| formula | space group | method | V/N [Å³ per atom] | experimental value |
|---|---|---|---|---|
| Ca2N | R-3m | GGA-PBEsol | 23 | volume 24.02 Å³/atom (298 K, diffraction) |
| petříčekite (CuSe$_{2}$) | - | GGA-PBEsol | 19 | volume 20.40 Å³/atom (diffraction) |